Computed values

According to r2SCAN+rVV10, C$_6$Si$_5$Sn (space group Pmm2) has a m$_h$* (harmonic average over directions) of 0.587 m0.
According to TPSS, Nb$_2$TaW$_3$ (space group P4/mmm) has a density of states within about 0.4 eV of the Fermi energy of 0.720 states/eV per atom.
At the r2SCAN meta-GGA level, Cu$_2$S$_3$SeSi (space group P1) shows a density of states within about 0.2 eV of the Fermi energy of 0.831 states/eV per atom.
In experiments on LiBr (Fm-3m), the Poisson's ratio is 0.259 (rock salt, 300 K, Hill average of single-crystal elastic constants, ultrasonic pulse), the longitudinal speed of sound is 3.621 km/s (isotropic speed), the transverse speed of sound is 2.072 km/s (NaCl structure, polycrystal, derived from elastic constants and density, VRH average) and the Debye temperature is 250.6 K (rock salt, 295 K, from elastic constants, Hill average of room-temperature elastic constants). At the GGA-PBEsol level, rock-salt LiBr (space group Fm-3m) shows a Hill-averaged Poisson ratio of 0.230, a polycrystalline P-wave velocity of 3.868 km/s, a polycrystalline shear wave velocity of 2.292 km/s and a Debye temperature Θ$_D$ from the average sound velocity of 279.4 K.
According to MACE-MPA-0 (machine-learned potential), AsBaBrMg (space group P4/nmm) has a volume of 30 A^3/atom.
At the r2SCAN meta-GGA level, Cs$_2$Se$_4$Sn$_2$Sr (space group C2/m) (remark: doubtful) shows a m$_h$* (harmonic average over directions) of 0.612 m0.
According to PBEsol+DMFT, V2CuCS2 (space group P3m1) has a long-time d-shell moment in the paramagnet (maximum over sites) of 0.242 μB, an instantaneous d-shell moment (maximum over sites) of 1.802 μB and a quasiparticle mass enhancement factor m*/m$_b$ of 1.227.
At the r2SCAN meta-GGA level, HfSiO4 (space group I41/amd) (+2% biaxial strain in the (001) plane) shows a strain along the (001) plane normal of -1.146 %.